First-principles data

We ran PBE+D3(BJ) on MoWS₂Se₂ (space group R3m, #160) and found that its lattice parameter along the a axis is 3.218 Å, its cell parameter along the c axis is 37.14 Å, its mass per unit volume is 7.505 g/cc, its mean nearest-neighbour distance is 2.448 Å, its shortest Se–neighbor distance in the first coordination shell is 2.524 Å and its largest Se–ligand distance in the first coordination shell is 2.531 Å.

When the strontium holmium iron oxide SrHoFe₂O₅ (space group P4/nmm, #129) is calculated with PBE+U, the lattice parameter along the a axis is 5.518 Å and the cell parameter along the c axis is 7.704 Å.

When SnSrHf2O6 (space group P4/mmm) (at 3 GPa) is calculated with DFT-PBE, the lattice parameter along the a axis is 4.113 Å, the cell parameter along the c axis is 8.232 Å, the mass per unit volume is 7.860 g/cc, the mean nearest-neighbour distance is 2.225 Å and the mean distance between the tin site and the 12 closest atoms is 2.929 Å.

When MoGeSi (space group I4mm, #107) is calculated with DFT-PBEsol, the lattice parameter along the a axis is 3.246 Å, the cell parameter along the c axis is 8.008 Å, the mass per unit volume is 7.742 g/cc, the mean nearest-neighbour distance is 2.617 Å, the shortest Si–neighbor distance in the first coordination shell is 2.614 Å and the largest Si–ligand distance in the first coordination shell is 2.736 Å.

When L12 FeNi3 (space group Pm-3m) (+1.5% uniaxial strain along [111]) is calculated with DFT-PBEsol, the lattice parameter along the a axis is 3.498 Å, the mass per unit volume is 9.003 g/cc, the mean nearest-neighbour distance is 2.458 Å, the shortest Ni–neighbor distance in the first coordination shell is 2.458 Å, the largest Ni–ligand distance in the first coordination shell is 2.488 Å and the average Poisson strain is -0.318 %. When unstrained FeNi3 (ordered Cu3Au type, Pm-3m) is measured, a = 3.552 Å.

We ran PBE+D3(BJ) on PtO2 (space group P63mc) (-2% uniaxial strain along [1-100]) and found that its lattice parameter along the a axis is 3.102 Å, its cell parameter along the c axis is 8.511 Å, its mass per unit volume is 10.50 g/cc, its mean nearest-neighbour distance is 2.033 Å, its shortest Pt–neighbor distance in the first coordination shell is 2.033 Å and its largest Pt–ligand distance in the first coordination shell is 2.044 Å. Experiment gives unstrained PtO2 (P-3m1) a density of 10.2 g/cm³. Experiment gives unstrained PtO2 (P63mc) a = 3.1, c = 8.32 Å (powder).

When the manganese indium boride Mn₂₁In₂B₆ (space group Fm3̄m, #225) is calculated with DFT-PBE, the lattice parameter along the a axis is 10.71 Å.

When Al₃In₃N₄As₂ (space group P3m1, #156) is calculated with DFT-r2SCAN, the lattice parameter along the a axis is 3.622 Å, the cell parameter along the c axis is 17.73 Å, the mass per unit volume is 5.203 g/cc, the mean nearest-neighbour distance is 2.112 Å, the shortest As–neighbor distance in the first coordination shell is 2.337 Å and the largest As–ligand distance in the first coordination shell is 2.638 Å.

We ran rVV10 on B₂NAs (space group C2/m, #12) (-2% equibiaxial strain in (001)) and found that its lattice parameter along the a axis is 12.85 Å, its unit-cell edge length b is 2.609 Å, its cell parameter along the c axis is 5.415 Å, its mass per unit volume is 4.220 g/cc, its mean nearest-neighbour distance is 1.637 Å and its shortest N–neighbor distance in the first coordination shell is 1.446 Å.

We ran r2SCAN+rVV10 on rhenium(VI) chloride (space group R3̄, #148) (ε_[0001] = -3%, uniaxial) and found that its lattice parameter along the a axis is 5.970 Å, its cell parameter along the c axis is 15.76 Å, its mass per unit volume is 4.086 g/cc, its mean nearest-neighbour distance is 2.282 Å, its shortest Cl–neighbor distance in the first coordination shell is 2.282 Å and its largest Cl–ligand distance in the first coordination shell is 2.282 Å.

We ran DFT-PBEsol on the lead hafnium tin oxide Pb₂HfSnO₆ (space group I4mm, #107) and found that its lattice parameter along the a axis is 5.799 Å, its cell parameter along the c axis is 8.267 Å, its mass per unit volume is 9.647 g/cc, its mean nearest-neighbour distance is 2.137 Å, its shortest O–neighbor distance in the first coordination shell is 2.002 Å and its largest O–ligand distance in the first coordination shell is 2.146 Å.

We ran DFT (LDA) on the aluminum indium oxide AlInO₃ (space group R3c, #161) (ε_[112̄0] = -3%, uniaxial) and found that its lattice parameter along the a axis is 5.108 Å, its cell parameter along the c axis is 13.29 Å, its mass per unit volume is 6.434 g/cc, its mean nearest-neighbour distance is 1.900 Å, its shortest O–neighbor distance in the first coordination shell is 1.844 Å and its largest O–ligand distance in the first coordination shell is 2.285 Å.

We ran DFT-PBEsol on Co3Al (space group P-6m2) and found that its lattice parameter along the a axis is 2.565 Å, its cell parameter along the c axis is 7.780 Å, its mass per unit volume is 7.634 g/cc and its mean nearest-neighbour distance is 2.429 Å.

We ran rev-vdW-DF2 on WMoSTe3 (space group Pmc21) (+1% biaxial strain in the (001) plane) and found that its lattice parameter along the a axis is 3.471 Å, its unit-cell edge length b is 6.002 Å, its cell parameter along the c axis is 13.90 Å, its mass per unit volume is 7.965 g/cc, its mean nearest-neighbour distance is 2.581 Å and its shortest Te–neighbor distance in the first coordination shell is 2.721 Å.

When zinc tin trioxide (space group Cm, #8) is calculated with DFT-PBE, the lattice parameter along the a axis is 13.34 Å, the unit-cell edge length b is 3.264 Å, the cell parameter along the c axis is 6.213 Å, the mass per unit volume is 5.857 g/cc, the mean nearest-neighbour distance is 1.988 Å and the cell angle beta (conventional cell) is 103.3 degrees.

When the vanadium tin sulfide VSn₂S₆ (space group P3̄m1, #164) (pressure: 1 GPa) is calculated with rev-vdW-DF2, the lattice parameter along the a axis is 3.554 Å, the cell parameter along the c axis is 16.88 Å, the mass per unit volume is 4.323 g/cc, the mean nearest-neighbour distance is 2.513 Å, the shortest Sn–neighbor distance in the first coordination shell is 2.556 Å and the largest Sn–ligand distance in the first coordination shell is 2.557 Å.

When Hf3SnO8 (space group Amm2) (+1.5% uniaxial strain along [001]) is calculated with DFT-PBE, the lattice parameter along the a axis is 3.566 Å, the unit-cell edge length b is 7.226 Å, the cell parameter along the c axis is 10.78 Å, the mass per unit volume is 9.351 g/cc, the mean nearest-neighbour distance is 2.045 Å and the shortest Sn–neighbor distance in the first coordination shell is 2.045 Å.

When the scandium gallium nitride Sc₅GaN₆ (space group P4/mmm, #123) is calculated with DFT-PBEsol, the lattice parameter along the a axis is 3.146 Å, the cell parameter along the c axis is 13.28 Å, the mass per unit volume is 4.783 g/cc, the mean nearest-neighbour distance is 2.186 Å, the shortest N–neighbor distance in the first coordination shell is 2.142 Å and the largest N–ligand distance in the first coordination shell is 2.259 Å.

When HfTi7Si8 (space group Cm) (-0.8% uniaxial strain along [010]) is calculated with DFT-r2SCAN, the lattice parameter along the a axis is 10.06 Å, the unit-cell edge length b is 7.245 Å, the cell parameter along the c axis is 6.586 Å, the mass per unit volume is 5.105 g/cc, the mean nearest-neighbour distance is 2.478 Å and the shortest Si–neighbor distance in the first coordination shell is 2.357 Å.

We ran DFT-PBE on YSc6AlN8 (space group C2/m) and found that its lattice parameter along the a axis is 10.12 Å, its unit-cell edge length b is 4.566 Å, its cell parameter along the c axis is 8.979 Å, its mass per unit volume is 4.443 g/cc, its mean nearest-neighbour distance is 2.187 Å and its cell angle beta (conventional cell) is 116.3 degrees.

We ran DFT-r2SCAN on Hg₂STe (space group P4̄m2, #115) (-1% equibiaxial strain in (001)) and found that its lattice parameter along the a axis is 4.389 Å, its cell parameter along the c axis is 6.315 Å, its mass per unit volume is 7.656 g/cc, its mean nearest-neighbour distance is 2.657 Å, its shortest S–neighbor distance in the first coordination shell is 2.607 Å and its largest S–ligand distance in the first coordination shell is 2.607 Å.

When CuCrHfSe4 (space group P2/m) (+2% uniaxial strain along [001]) is calculated with DFT-PBEsol, the lattice parameter along the a axis is 6.183 Å, the unit-cell edge length b is 3.661 Å, the cell parameter along the c axis is 12.15 Å, the mass per unit volume is 7.364 g/cc, the mean nearest-neighbour distance is 2.537 Å and the shortest Cu–neighbor distance in the first coordination shell is 2.481 Å.

When the cobalt nickel silicide CoNiSi₄ (space group C2/m, #12) (ε_[001] = -1.5%, uniaxial) is calculated with DFT-PBE, the lattice parameter along the a axis is 12.71 Å, the unit-cell edge length b is 3.832 Å, the cell parameter along the c axis is 6.511 Å, the mass per unit volume is 4.899 g/cc, the mean nearest-neighbour distance is 2.312 Å and the shortest Si–neighbor distance in the first coordination shell is 2.292 Å.

When C-type lutetium disilicate (+1% equibiaxial strain in (010)) is calculated with DFT-PBEsol, the lattice parameter along the a axis is 6.813 Å, the unit-cell edge length b is 8.743 Å, the cell parameter along the c axis is 4.788 Å, the mass per unit volume is 6.169 g/cc, the mean nearest-neighbour distance is 1.742 Å and the shortest Si–neighbor distance in the first coordination shell is 1.637 Å. Measurements on Lu2Si2O7 (C2/m) find a = 6.762, b = 8.835, c = 4.711 Å (293 K, X-ray diffraction, on the paper's own axes). Measurements on unstrained Lu2Si2O7 (thortveitite type, monoclinic, C2/m) find a density of 6.23 g/cm³.